crystal	symmetry	functional	remark	result	measured
W4S3Se2Te3	Pm	DFT (LDA)	doubtful: it includes the strain energy of another functional's geometry	formation enthalpy -0.47 eV per atom	-
wurtzite BN	-	WC	-	calculated direct band gap 8.316 eV	BN (hexagonal (layered), P63/mmc): smallest direct gap = 6.42 eV (film, 300 K, photocurrent excitation spectroscopy)